Calculated properties

According to GGA-PBEsol, the Co-Pt compound Co3Pt (Pmmn) has a volume of 11.7 Å³/atom. According to GGA-PBEsol, the cobalt silicide CoSi (Pnma) has a calculated energy gap of 0.00 eV. At the optB88-vdW level, tetragonal zircon BiVO4 (remark: doubtful: it includes the strain energy of another functional's geometry) shows a formation energy from the elements of -2.22 eV atom⁻¹. According to HISS, TaSbRh6 (P4/mmm) (2 + 2 superlattice) has a calculated energy gap of 0.00 eV. According to GGA-PBEsol, Ge2STe (Pm) (remark: doubtful) has a RI at 589 nm of 4.539. According to GGA-PBEsol, the mercury strontium arsenide Hg4SrAs2 (R-3m) has a calculated energy gap of 0.00 eV. According to r²SCAN, Cu2CdGeSe2S2 (P-42m) (2 + 2 superlattice) has a harmonic mean of the directional hole effective masses of 0.260 mₑ. According to WC, the Ti-Al-Sn compound Ti6AlSn (P-6m2) (1 + 1 superlattice) has a D(E) averaged from about 0.4 eV below to about 0.4 eV above EF of 1.139 states/eV per atom. At the r²SCAN level, NaCl-type SrO shows a calculated energy gap of 3.75 eV. When it is measured, the band gap is 5.9 eV (rock-salt). At the PET-OMAD-S (machine-learned potential) level, Cs2TeSeS4 (P1) shows a volume of 32.9 Å³/atom. At the MACE-MPA-0 (machine-learned potential) level, In8BiSb (P-3m1) (2 + 2 superlattice) shows a formation energy from the elements of 0.03 eV atom⁻¹. According to SevenNet-0 (machine-learned potential), ZnSiO3 (R3c) has a C44 of 103.5 GPa, a maximum phonon frequency at Γ (simulation cell) of 827.5 cm⁻¹, a VRH Poisson's ratio of 0.268, an isotropic aggregate VP of 8.307 km s⁻¹, a transverse acoustic velocity vT in polycrystalline form of 4.678 km s⁻¹ and a Debye characteristic temperature from elastic data of 753.0 K. According to TM, the magnesium zinc carbide MgZnC (P4/nmm) (3 + 3 superlattice) has a strong optical absorption onset E_onset at 10 μm⁻¹ of 2.070 eV, a reflectivity at 589 nm of 34.25 %, a RI at 589 nm of 3.751, an imaginary refractive index (589 nm) of 0.498, a RI at 193 nm of 1.930 and an imaginary refractive index (193 nm) of 2.487. At the AM05 level, TaMoVCrC2 (Pm) (1 + 1 superlattice) shows a D(E) averaged from about 0.4 eV below to about 0.4 eV above EF of 0.669 states/eV per atom. At the r²SCAN level, Sr2LiAgIn4Sn2 (Aem2) (2 + 2 superlattice) shows a mass per unit volume of 6.098 g/cm³, an average nearest-neighbor distance of 2.909 Å, a lattice parameter a of 13.11 Å, a b of 6.548 Å, a cell length c of 12.52 Å and an Ag–neighbour distance averaged over the 5 closest atoms of 2.816 Å. At the HSEsol level, OsRuN4 (P2/m) (1 + 1 superlattice) shows a calculated energy gap of 0.00 eV. According to r2SCAN+rVV10, MnPtSe2S2 (Cm) (1 + 1 superlattice) has a mass per unit volume of 6.549 g/cm³, an average nearest-neighbor distance of 2.417 Å, a lattice parameter a of 12.53 Å, a b of 3.566 Å, a cell length c of 6.131 Å and a conventional unit-cell parameter β of 119.0 deg. According to GGA-PBEsol, LaPdGa2Ge (Imm2) has a formation energy from the elements of -0.75 eV atom⁻¹. According to HSE, AlGaS2Te (Imm2) (1 + 1 superlattice) has a strong optical absorption onset E_onset at 10 μm⁻¹ of 3.605 eV, a reflectivity at 589 nm of 18.04 %, a RI at 589 nm of 2.477, an imaginary refractive index (589 nm) of 0.000, a RI at 193 nm of 2.603 and an imaginary refractive index (193 nm) of 1.834. According to MACE-MPA-0 (machine-learned potential), the cobalt hafnium germanide Co2HfGe2 (I4/mmm) has a K0 of 172 GPa. At the HSE level, the calcium oxide CaO shows a volume of 13.9 Å³/atom. Experiment gives it a volume of 13.94 Å³/atom (298 K, diffraction). At the r²SCAN level, the Zr-Rh-Cu-Ag compound Zr8Rh2CuAg (Pmma) (2 + 2 superlattice) shows an Ag–neighbour distance averaged over the 8 closest atoms of 2.908 Å. At the AK13 level, wolframite-type MnMoO4 shows a magnetic moment per atom of 0.83 μ_B/atom. According to MACE-MPA-0 (machine-learned potential), the barium strontium oxide BaSrO4 (P-1) (2 + 2 superlattice) has a volume of 16.4 Å³/atom. According to MACE-MPA-0 (machine-learned potential), Cs2SnGeCl2Br4 (Cm) (1 + 1 superlattice) has a K0 of 11 GPa. According to HSE, BaGaSnH (P3m1) has an average electron effective mass of 0.05 mₑ. At the r2SCANh level, the cerium tin oxide CeSnO4 (P4/mmm) (1 + 1 superlattice) shows a calculated energy gap of 1.98 eV. According to vdW-DF2, Cr2Fe4CoRu (P-4m2) (1 + 1 superlattice) (remark: doubtful: it includes the strain energy of another functional's geometry) has a formation energy from the elements of 0.17 eV atom⁻¹. According to DFT-LDA, the niobium carbide Nb2C (P-3m1) has a D(E) averaged from about 0.4 eV below to about 0.4 eV above EF of 0.534 states/eV per atom. At the DFT-LDA level, Hf2Ge (I4/mcm) (remark: doubtful) shows a D(E) averaged from about 0.4 eV below to about 0.4 eV above EF of 0.441 states/eV per atom. At the r²SCAN level, Sr2Y2CuAgSeSTe4 (Cm) (2 + 2 superlattice) shows a mass per unit volume of 5.684 g/cm³, an average nearest-neighbor distance of 2.745 Å, a lattice parameter a of 14.46 Å, a b of 4.320 Å, a cell length c of 21.44 Å and a conventional unit-cell parameter β of 90.03 deg. At the vdW-DF3-opt1 level, WBC (P2/c) (2 + 2 superlattice) (remark: doubtful: it includes the strain energy of another functional's geometry) shows a formation energy from the elements of 0.14 eV atom⁻¹.